## monoclinic Cd₃PBrI₂ (Pm), uniaxial strain ∥ [010]: -1.5%
mTASK results
calculated smallest direct gap: 2.786 eV

## RuAl2 (Fddd), -1% biaxial strain in the (100) plane
DFT-PBEsol results
calculated smallest direct gap: 1.244 eV

## open-framework Si (Si24), uniaxial strain ∥ [010]: +0.8%
DD-r2SCANH results
calculated smallest direct gap: 1.203 eV
lab value: unstrained Si (Cmcm): smallest direct gap = 1.51 eV (single crystal, optical absorption)

## rhombohedral YGaO₃ (R3̄c), using the LaGaO₃ cell parameters
hybrid DFT (HSE06) results
calculated smallest direct gap: 5.071 eV

## monoclinic AgHgInS₃ (Cm)
SCAN+rVV10 results
remark: doubtful: the gap is so narrow that the bands may be crossed or inverted
calculated smallest direct gap: 0.098 eV

## FrLuSe2 (P63/mmc)
DD-r2SCANH results
calculated smallest direct gap: 3.455 eV

## orthorhombic MgCd₂Te₃ (Cmc2₁), uniaxial strain ∥ [001]: -0.75%
hybrid DFT (HSE06) results
calculated smallest direct gap: 2.169 eV

## tetragonal ordered Cd₀.₅Zn₀.₅S₀.₅Se₀.₅ (P4̄m2)
AM05 results
calculated smallest direct gap: 1.142 eV
lab value: Cd0.5Zn0.5S0.5Se0.5 (wurtzite, P63mc): band gap = 2.43 eV (film, 300 K, optical transmission)

## CdS (P42/mnm), -2.4% uniaxial strain along [110]
hybrid DFT (HSE06) results
calculated smallest direct gap: 1.962 eV
lab value: unstrained CdS (P63mc): band gap = 2.42 eV

## trigonal ordered Ga₀.₂₅Al₀.₇₅Sb (P3m1)
hybrid DFT (HSE06) results
calculated smallest direct gap: 1.134 eV

## Al2Te3 (Imm2)
mTASK results
calculated smallest direct gap: 2.414 eV
lab value: Al2Te3 (hexagonal, P63mc): band gap = 2.2 eV

## rhombohedral Cd₇S₆Se (R3m)
DFT (r2SCAN) results
calculated smallest direct gap: 1.180 eV